First-principles data

Compound	Space group	System	lab value	Theory	Remark	Result
cubic Mg-Zr-Ir-Al compound MgZrIrAl	#216	-	-	HSE06	-	cell volume per atom 16.4 Å^3/atom
ZnS	P3m1	-0.5% biaxial strain in the (10-10) plane	-	PBEsol	-	softest optical mode frequency at q = 0 (negative if unstable) 32.77 cm^-1
rhombohedral BeZnSeTe	#160	uniaxial [1-100] strain of +1.5%	-	HSE06	-	computed min. direct gap 2.328 eV
trigonal cesium lithium cadmium oxide (CsLiCdO2)	#156	-	-	r2SCAN0+SOC	-	computed min. direct gap 3.757 eV
triclinic Cu2InBTeSe3	#1	-	-	PBEsol	-	harmonic average of the effective mass of holes over crystal directions 0.195 m_e; arithmetic mean of the Voigt and Reuss shear moduli 29.71 GPa; Hill Young's modulus EH 78.37 GPa; maximum zone-centre phonon frequency ω_max of the modelled cell 533.8 cm^-1; enthalpy of mixing ΔH_mix from the I-4 end members Cu2InBSe4 and Cu2InBTe4 12.15 meV atom⁻¹; isotropic Poisson ratio (VRH) 0.319
vacancy-ordered double perovskite rubidium hexachlorotitanate	#225	-	volume = 27.13 Å³/atom (diffraction)	PBEsol	-	cell volume per atom 27.0 Å^3/atom
cubic Mg-Ga-Pd compound MgGaPd2	#225	-	-	HSE06	-	cell volume per atom 15.0 Å^3/atom
tetragonal potassium sodium lithium selenide (K2NaLiSe2)	#115	constrained to the K2NaLiS2 lattice	-	LDA	-	computed E_gap 2.83 eV
trigonal lithium calcium zinc fluoride (LiCaZnF6)	#149	-	-	PBEsol	doubtful: a missing or small moment may come from starting with too little spin, or none	DOS within ~0.2 eV of EF 1.054 states/eV per atom
tetragonal Mg-Zr-Li compound Mg2ZrLi	#123	-	-	WC	-	computed E_gap 0.00 eV
monoclinic Cu2MnSiS3Te	#8	-	-	r2SCAN+rVV10	not the ground state	formation energy from the elements -0.60 eV atom⁻¹
tetragonal calcium nickel copper silicide (CaNiCuSi2)	#119	-	-	PBEsol	-	cell volume per atom 15.3 Å^3/atom
Ni3Sn	P63/mmc	-0.8% biaxial strain in the (10-10) plane	unstrained Ni3Sn (P63/mmc): volume = 12.89 Å³/atom (diffraction)	HSE06	-	cell volume per atom 12.4 Å^3/atom
RbNa2CuS2	I4/mmm	-	-	mBJ	doubtful	harmonic average of the effective mass of holes over crystal directions 2.634 m_e
tetragonal Ge5Si	#119	under biaxial strain of +1.6% in the (001) plane	-	Tersoff (force field)	-	strain energy Es 5.259 meV atom⁻¹; average of the two in-plane principal stresses (tension taken as positive) 2.340 GPa
rhombohedral CsKBrI	#160	-	-	LDA	-	cell volume per atom 40.4 Å^3/atom